Relaxed structures from a DFT study of Cu on Zr's site in ZrSiO4 (I41/amd)

They can include metastable forms and reference structures, such as a clean host or a free molecule. Learned potentials proposed many of the starting structures, and made any amorphous part.

A periodic cell (CuO64Si16Zr15, net moment 3 μB), relaxed in DD-RSH-CAM:
96
Lattice="6.6226 -6.6226 5.988 6.6226 6.6226 5.988 -6.6226 -6.6226 5.988" pbc="T T T"
O -1.203 -1.647 2.656
O 1.206 -1.647 2.657
Si 0.001 -1.658 3.736
Zr 3.307 1.657 3.743
O 3.34 -2.859 4.167
O 3.35 -0.451 4.168
O 0.002 -2.871 4.804
O 0.002 -0.453 4.813
Zr -0.001 -4.96 5.231
Si 3.375 -1.657 5.262
O -4.517 -4.965 5.661
O -2.098 -4.968 5.657
O 2.096 -4.966 5.657
O 4.515 -4.967 5.659
O 2.105 1.653 5.659
O 4.522 1.671 5.66
O 2.119 -1.658 6.306
O 4.549 -1.647 6.372
Si -3.308 -4.969 6.734
Si 3.307 -4.968 6.733
Zr 0 -1.659 6.726
Si 3.313 1.66 6.736
Zr 6.622 5.012 6.74
O 6.615 0.351 7.115
O 0.001 -6.172 7.167
O 6.622 -6.114 7.161
O -0.001 -3.753 7.157
O 6.613 -3.669 7.184
Cu 6.593 -1.696 7.194
O 6.622 2.814 7.154
O -3.312 -6.179 7.812
O 3.311 -6.178 7.81
O -3.295 -3.767 7.816
O 3.296 -3.766 7.816
O 3.301 0.455 7.812
O 3.32 2.87 7.81
Zr -3.32 -8.279 8.233
Zr 3.321 -8.279 8.231
Si 0.001 -4.96 8.235
Si 6.62 -4.899 8.237
Zr 3.295 -1.653 8.199
Si 6.62 1.565 8.207
O -1.211 -8.306 8.605
O 1.213 -8.309 8.605
O -1.208 -1.645 8.646
O 1.202 -1.645 8.647
O 5.42 -1.658 8.722
O 7.81 -1.659 8.705
O -1.201 -4.963 9.321
O 1.203 -4.956 9.32
O 5.414 -4.943 9.32
O 7.828 -4.941 9.318
O 5.417 1.607 9.296
O 7.826 1.606 9.294
Si 0.001 -8.405 9.649
Zr 3.313 -4.966 9.73
Si -0.004 -1.622 9.727
Zr 3.306 1.655 9.728
Zr 9.937 1.653 9.728
Si 6.625 -1.659 9.805
O 3.305 -2.864 10.145
O 9.934 -2.864 10.143
O 3.311 -0.448 10.141
O 9.927 -0.448 10.14
O 3.291 -9.483 10.151
O 3.279 -7.073 10.152
O -0.009 -6.989 10.551
O 0.001 -9.532 10.72
O 6.624 -2.872 10.847
O -0.002 -2.834 10.814
O -0.002 -0.428 10.817
O 6.624 -0.446 10.846
Zr -0.002 -11.527 11.236
Si 3.259 -8.279 11.246
Zr 6.622 -4.984 11.235
Si 3.303 -1.654 11.218
Si 9.94 -1.654 11.215
Zr -0.001 -4.881 11.255
O 2.097 -4.954 11.649
O 4.515 -4.968 11.647
O 4.514 -8.281 12.289
O 2.092 -1.651 12.298
O 4.511 -1.654 12.292
O 8.734 -1.655 12.292
O 11.151 -1.651 12.295
O 2.088 -8.267 12.353
Si 3.308 -4.962 12.724
Zr 6.624 -1.66 12.722
O 6.622 -6.186 13.137
O 6.621 -3.774 13.15
O 3.321 -6.166 13.8
O 3.301 -3.752 13.799
Zr 3.314 -8.275 14.179
Si 6.622 -4.985 14.224
O 5.408 -4.986 15.289
O 7.836 -4.986 15.289
